rSCAN gives Pt incorporated on the Pd sublattice in Pd2YSi2 (I4/mmm) (25% Pt-doped) a density of states within about 0.4 eV of the Fermi level of 0.475 states/eV per atom.
r²SCAN+D3(BJ)-ATM predicts that Ga5InN5As (Cm) has a density of states within about 0.4 eV of the Fermi level of 0.043 states/eV per atom.
SCAN predicts that a neutral missing Ni atom in Ni2B (dinickel boride) (Fm-3m) (24 atoms/cell) has a density of states within about 0.4 eV of the Fermi level of 0.344 states/eV per atom.
DFT (r2SCAN) gives Pb incorporated on the Bi sublattice in BiTi2 (I4/mmm) (substitution level 1/10) a density of states within about 0.4 eV of the Fermi level of 1.135 states/eV per atom.
HISS gives Sc2IrNi3 (R-3m) a density of states within about 0.4 eV of the Fermi level of 0.547 states/eV per atom.
TM gives Co2IrSc4 (R-3m) a density of states within about 0.4 eV of the Fermi level of 0.649 states/eV per atom.
hybrid DFT (HSE06) predicts that Ge incorporated on the Al sublattice (next to 3 Cu and 3 Pt) in Al6CuNiPt2 (P3m1) (substitution level 1/24) has a density of states within about 0.4 eV of the Fermi level of 0.172 states/eV per atom.
AM05+SOC gives neutral antisite Li on the U sublattice in ULi2N2 (P-3m1) (30 atoms/cell) a density of states within about 0.4 eV of the Fermi level of 0.622 states/eV per atom, a net spin moment of the cell of 4.049 μB, a largest spin moment on one atom of 1.234 μB and a largest orbital moment on one atom, in size of 1.420 μB.
hybrid DFT (HSE06) predicts that Ru2Rh3CoAl6 (I4/mmm) (remark: doubtful) has a density of states within about 0.4 eV of the Fermi level of 0.192 states/eV per atom.
HSE12 gives FeScGe (P4/nmm) a density of states within about 0.4 eV of the Fermi level of 0.278 states/eV per atom, a spin polarisation near the Fermi level of -51.18 % and a largest spin moment on one atom of 3.095 μB. In experiments on FeScGe (P-62m), the ordered moment is 0.53 μB (for Fe, at 4 K, by neutron diffraction, on a single crystal).
mBEEF gives Fe2O3 (R-3c) (remark: doubtful: the cells may be in different spin or electronic states, so their differences needn't come from the stated change) a density of states within about 0.4 eV of the Fermi level of 0.896 states/eV per atom.
hybrid DFT (HSE06) gives a neutral missing Mn atom (4-fold site) in Mn7YO12 (Im-3) (40 atoms/cell) (remark: not the ground state) a density of states within about 0.4 eV of the Fermi level of 0.103 states/eV per atom, a spin polarisation near the Fermi level of 100 %, a net spin moment of the cell of 49 μB and a largest spin moment on one atom of 3.693 μB.
r²SCAN+rVV10 gives Br substituting for S (site 3 of 7) in TaW3S7Te (P1) (1 in 14) a density of states within about 0.4 eV of the Fermi level of 0.189 states/eV per atom.
DFT-PBEsol gives In3Pd4 (R-3) a density of states within about 0.4 eV of the Fermi level of 0.374 states/eV per atom.
hybrid DFT (HSE06) gives a neutral Pt-on-Ir antisite in Y2IrPt3Al4 (P-4m2) (40-atom cell) a density of states within about 0.4 eV of the Fermi level of 0.451 states/eV per atom.
hybrid DFT (HSE06) gives neutral antisite Ni on the Ti sublattice in G-phase Al16Ni7Ti6 (29 atoms/cell) a density of states within about 0.4 eV of the Fermi level of 0.306 states/eV per atom.
r²SCAN+rVV10 gives a neutral Ti vacancy (site 1 of 3) in Ti5Mn4Co (P4/mmm) (40-atom cell) (remark: doubtful) a density of states within about 0.4 eV of the Fermi level of 0.742 states/eV per atom, a spin polarisation near the Fermi level of -36.26 %, a net spin moment of the cell of 16.91 μB and a largest spin moment on one atom of 2.952 μB.
DFT-PBEsol gives Fe incorporated on the Al sublattice in AlNb2C MAX phase (25% Fe-doped) a density of states within about 0.4 eV of the Fermi level of 0.430 states/eV per atom, a spin polarisation near the Fermi level of -2.13 %, a net spin moment of the cell of 1.051 μB and a largest spin moment on one atom of 1.302 μB.
DFT (LDA) predicts that Au12Ge (Im-3) (remark: doubtful) has a density of states within about 0.4 eV of the Fermi level of 0.369 states/eV per atom.
HSE12s gives tetragonal AlPt3 (P4/mbm) a density of states within about 0.4 eV of the Fermi level of 0.413 states/eV per atom.
hybrid DFT (HSE06) gives AgCo2Nb4 (Cmmm) a density of states within about 0.4 eV of the Fermi level of 0.620 states/eV per atom, a shear modulus (Hill average) of 104.5 GPa, a Young's modulus (Hill average) of 267.5 GPa, a highest zone-centre vibration of the computed cell of 346.1 cm⁻¹, an energy of mixing from Nb4Co3 and Nb4Ag3 in the P6/mmm structure of 73.90 meV/atom and a Poisson's ratio (Hill average) of 0.280.
hybrid DFT (HSE06) gives Sc2TeS (P6_3/mmc) a density of states within about 0.4 eV of the Fermi level of 0.303 states/eV per atom.
DFT-PBEsol predicts that Cd incorporated on the Ag sublattice (site 2 of 3) in Ag5Pt3 (P4/mmm) (substitution level 1/20) (remark: doubtful) has a density of states within about 0.4 eV of the Fermi level of 0.717 states/eV per atom.
SG4 gives BiTi3 (Pm-3n) a density of states within about 0.4 eV of the Fermi level of 1.523 states/eV per atom.